{"formula": "PbBi", "case": "(001)-oriented slab, around 13 angstroms thick, outermost lead swapped out for germanium", "xc": "GGA-PBEsol", "avg. NN distance r_NN [Å]": 2.932, "out-of-plane distance between the outermost atoms [Å]": 9.174, "distance from a substituent to the closest unsubstituted atom of the slab [Å]": 2.778}
{"formula": "ScGaO3", "sg": "R-3", "case": "(11-20) facet, film 7.8 angstroms in thickness", "xc": "LDA", "EA [eV]": 4.0}
{"formula": "InAl4P3As2", "sg": "R3m", "case": "neutral Al vacancy (site 1 of 4), 40-atom cell, from the pure elements", "xc": "revTPSS", "remark": "doubtful: it includes the strain energy of another functional's geometry", "formation enthalpy [eV]": 3.9}
{"formula": "PtNiGe2", "sg": "Pmn21", "xc": "GGA-PBE", "a-axis lattice constant [Å]": 3.643, "unit cell dimension b [Å]": 5.583, "c [Å]": 6.051, "D_calc [g/cm³]": 10.77, "avg. NN distance r_NN [Å]": 2.448, "shortest interatomic contact [Å]": 2.436}
{"formula": "dirhodium trioxide", "sg": "R-3c", "case": "(0001) facet, film 7.0 angstroms in thickness", "xc": "PET-OMat-S+D3(BJ) (machine-learned potential)", "E_surf [J m-2]": 1.6}
{"formula": "rutile (titanium(IV) oxide)", "case": "(001) facet, film 4.4 angstroms in thickness", "xc": "HSE", "calculated electronic band gap [eV]": 3.0, "experiment": "bulk TiO2 (rutile, P42/mnm): band gap 3.0 eV (direct)"}
{"formula": "KHg2", "sg": "Imma", "case": "(110) surface, 9.0 Å film", "xc": "revPBE", "E_surf [J m-2]": 0.5}
{"formula": "nickel diarsenide", "case": "(001)-oriented slab, with a thickness of about 9 Å", "xc": "GGA-PBE", "WF [eV]": 4.6}
{"formula": "AgTe2Se", "sg": "I4/mmm", "xc": "MACE-MPA-0 (machine-learned potential)", "Debye temperature derived from elastic moduli [K]": 188.7}
{"formula": "ordered Ta0.5Nb0.5As0.5P0.5", "sg": "Imm2", "case": "(010) facet, film 3.4 angstroms in thickness", "xc": "rev-vdW-DF2", "VBM depth below vacuum [eV]": 5.0}
{"formula": "LiZn2Mn3O8", "sg": "R3m", "xc": "GGA-PBEsol", "electronic DOS in a window of about ±0.4 eV centered on the Fermi energy [states/eV per atom]": 0.241, "near-E_F spin polarization [%]": -84.44, "highest spin moment of any atom [μB]": 2.483}
{"formula": "LiScTe2", "sg": "R3m", "case": "(11-20) facet, film 6.9 angstroms in thickness", "xc": "GGA-PBE", "remark": "doubtful: it includes the strain energy of another functional's geometry", "E_surf [J m-2]": 0.4}
{"formula": "MgH4ZnO4", "case": "neutral H vacancy (site 1 of 2) in a sheet, 20-atom cell", "xc": "LDA", "remark": "doubtful", "WF [eV]": 5.0}
{"formula": "ordered MoSSe0.5Te0.5", "sg": "P3m1", "case": "Mo-site Al (AlMo) (site 4 of 4), 1 out of 12", "xc": "r²SCAN", "remark": "doubtful", "net spin magnetic moment per cell [μB]": 0.414, "highest spin moment of any atom [μB]": 0.148}
{"formula": "rutile-type zirconium oxide", "case": "(100) facet, film 7.4 angstroms in thickness", "xc": "GGA-PBE", "calculated direct band gap [eV]": 3.626, "experiment": "bulk ZrO2 (monoclinic, P21/c): smallest direct gap 5.3 eV (electron energy loss spectroscopy)"}
{"formula": "PtPdGe2", "sg": "Pmn21", "xc": "GGA-PBEsol", "electronic DOS in a window of about ±0.4 eV centered on the Fermi energy [states/eV per atom]": 0.280}
{"formula": "titanium trisulphide", "sg": "P21/m", "case": "2D sheet, 1-layer", "xc": "HSE", "calculated electronic band gap [eV]": 1.1, "experiment": "bulk TiS3 (P21/m): band gap 1.3 eV"}
{"formula": "B1 magnesium monoxide", "case": "O-site N (NO), 1 out of 16", "xc": "SevenNet-l3i5 (machine-learned potential)", "ΔE_sub [eV]": 5.5}
{"formula": "copper indium oxide", "sg": "P3m1", "case": "(11-20) facet, film 6.9 angstroms in thickness", "xc": "GGA-PBEsol", "VBM depth below vacuum [eV]": 4.7}
{"formula": "CaLaAlO4", "sg": "I4mm", "case": "Al-site Zn (ZnAl), 1 out of 5", "xc": "r²SCAN", "net spin magnetic moment per cell [μB]": 1, "highest spin moment of any atom [μB]": 0.153}
{"formula": "GeSb2Se4", "sg": "R-3m", "case": "(11-20) facet, film 3.8 angstroms in thickness", "xc": "GGA-PBEsol", "EA [eV]": 4.1}
{"formula": "ordered Hf0.125Zr0.125Ti0.75N", "sg": "Amm2", "xc": "r²SCAN", "D_calc [g/cm³]": 6.812, "avg. NN distance r_NN [Å]": 2.131, "a-axis lattice constant [Å]": 4.331, "unit cell dimension b [Å]": 6.140, "c [Å]": 12.26, "avg. distance from Zr to its 6 NNs [Å]": 2.193}
{"formula": "cotunnite-type lead difluoride", "case": "Pb-site In (InPb), doped with 25% indium", "xc": "GGA-PBEsol", "a-axis lattice constant [Å]": 6.404, "unit cell dimension b [Å]": 3.804, "c [Å]": 7.516, "mean dopant–neighbour distance over the 7 closest atoms [Å]": 2.376, "relative variation of the volume per atom [%]": -3.125}
{"formula": "Sn7Si", "sg": "P-43m", "xc": "GGA-PBEsol", "electronic DOS in a window of about ±0.4 eV centered on the Fermi energy [states/eV per atom]": 0.088, "enthalpy of mixing ΔH_mix with respect to pure Fd-3m silicon and Fd-3m tin [meV atom⁻¹]": 57.81}